Within DFT-PBEsol, Cu12Ni2SiTe12 [P1, #1] is found to have a net spin moment of 0.0 μ_B/atom.

TbScFe2Si4 (001) [P21/m, #11] (without spin polarization) was studied in DFT-r2SCAN, where its electron work function equals 4.6 eV.

Within r2SCAN+rVV10, CsRbBa3IrTa3O13 [Cmcm, #63] is found to have a ρ_calc of 8.26 g/cm^3, a decomposition energy ΔEd (compound minus competing phases) of 50 meV atom⁻¹ and a cohesive energy of 6.39 eV/atom.

Within r2SCAN+rVV10, TlGaO2(OH)F·H2O (010) [Cmc21, #36] (remark: the crystal distorts in a learned potential) is found to have a semilocal IP of 4.81 eV and an electron affinity (semilocal DFT) of 3.49 eV.

MnFe3GeAs3 [Pm] was studied in DFT-r2SCAN, where its average volume per atom equals 14 Å³ per atom.

Mg7Ni3O10 [Fdd2, #43] was studied in DFT-r2SCAN, where its largest site-resolved magnetic moment equals 1.60 μ_B, its μ_0M_s equals 0.12 T and its ferromagnetic stabilization energy relative to the lowest competing magnetic order equals -43 meV per magnetic atom.

Within r2SCAN+rVV10, Li3Al5Te8 [P1, #1] is found to have a net spin moment of 0.0 μ_B/atom.

MnFe6Co (10-11) [R-3m, #166] was studied in DFT-r2SCAN, where its surface energy γ equals 2.5 J/m2.

SiTeO5 [C2/c] was studied in DFT-r2SCAN, where its net spin moment equals 0.0 μ_B/atom.

BaTa2Se4 [Pbcm, #57] (carriers: electrons) was studied in DFT-HSE06, where its smallest vertical energy difference, up to 5 eV, between the electron band and the next band near the conduction band edge in HSE06 equals 0.00 eV.

SrHfSe3 [Pnma] was studied in HSE06+D3, where its net spin moment equals 0.0 μ_B/atom.

Mg3Ni2Ge [Fd-3m, #227] was studied in DFT-r2SCAN, where its ρ_calc equals 4.76 g/cm^3, its decomposition energy ΔEd (compound minus competing phases) equals -3 meV atom⁻¹, its cohesive energy equals 3.35 eV/atom and its total DOS at the Fermi energy equals 0.49 per eV per atom.

LiNb6In2B3Bi2 [P-3m1, #164] was studied in DFT-r2SCAN, where its average volume per atom equals 18 Å³ per atom.

ScNb3C3 [I4132, #214] was studied in DFT-r2SCAN, where its net spin moment equals 0.0 μ_B/atom.

Within DFT-r2SCAN, the (210) surface of Pt2Zn [Pnma] is found to have a surface energy γ of 1.5 J/m2.

The (112) surface of Y2Pd6B [P4/mmm] (slab: large) was studied in BEEF-vdW, on RPBE's structures, where its adsorption energy ΔE_O calculated with the BEEF-vdW functional equals -2.28 eV.

ScZrCu2As3 [R3m, #160] was studied in DFT-r2SCAN, where its ρ_calc equals 6.40 g/cm^3, its decomposition energy ΔEd (compound minus competing phases) equals 7 meV atom⁻¹, its cohesive energy equals 4.59 eV/atom and its total DOS at the Fermi energy equals 0.15 per eV per atom.

Within DFT-HSE06, YHf3N5 [Cmcm] is found to have a net spin moment of 0.0 μ_B/atom.

InGaSeS2 [P-3m1, #164] was studied in HSE06+D3, where its computed direct band gap equals 2.07 eV, its computed energy gap including spin-orbit interaction equals 2.04 eV, its ρ_calc equals 4.80 g/cm^3 and its decomposition energy ΔEd (compound minus competing phases) equals 21 meV atom⁻¹.

MgRh2Ga (10-13) [P63/mmc, #194] was studied in DFT-r2SCAN, where its surface energy γ equals 1.5 J/m2.

Within r2SCAN+rVV10, Ba2PdCu [R3m, #160] is found to have an average volume per atom of 36 Å³ per atom.

Within DFT-r2SCAN, Hf5BSb3 [P63/mcm, #193] is found to have a shear modulus of elasticity of 80 GPa and a Young's modulus of elasticity of 199 GPa.

The (20-21) surface of PaNi5 [P6/mmm] was studied in DFT-r2SCAN, where its surface energy γ equals 2.3 J/m2.

Within DFT-r2SCAN, Ca5Pd24Ag2Tl [Cmmm, #65] is found to have a ρ_calc of 9.93 g/cm^3, a cohesive energy of 3.99 eV/atom and a total DOS at the Fermi energy of 0.997 per eV per atom.

KTiO2(OH)·H2O [P1, #1] was studied in DFT-HSE06, where its computed direct band gap equals 5.63 eV, its ρ_calc equals 2.26 g/cm^3 and its decomposition energy ΔEd (compound minus competing phases) equals 27 meV atom⁻¹.

HfMo2N4 [Pnnm, #58] was studied in DFT-r2SCAN, where its ρ_calc equals 8.99 g/cm^3, its decomposition energy ΔEd (compound minus competing phases) equals -98 meV atom⁻¹, its cohesive energy equals 6.35 eV/atom and its total DOS at the Fermi energy equals 0.01 per eV per atom.

Within DFT-r2SCAN, the (001) surface of CdZnP4 [P41] is found to have a surface energy γ of 0.6 J/m2.

Sc2TiO5 [P21/c, #14] was studied in DFT-HSE06, where its computed direct band gap equals 5.39 eV and its ρ_calc equals 3.63 g/cm^3.

The (01-15) surface of Zr4W3Re5 [R-3m] was studied in DFT-PBEsol, where its surface energy γ equals 3.1 J/m2.

Sr2Th3Sn3C (0001) [P63/mcm, #193] was studied in DFT-r2SCAN, where its surface energy γ equals 0.8 J/m2.

Within r2SCAN+U, monoclinic Mo9O26 [P2/c, #13] is found to have an average volume per atom of 14 Å³ per atom. Experiment gives it a volume of 13.86 Å³/atom (diffraction).

Within DFT-r2SCAN, a neutral Zn vacancy in Zn23Be2S24 [P1] (Zn-rich) is found to have a defect formation energy of 0.2 eV.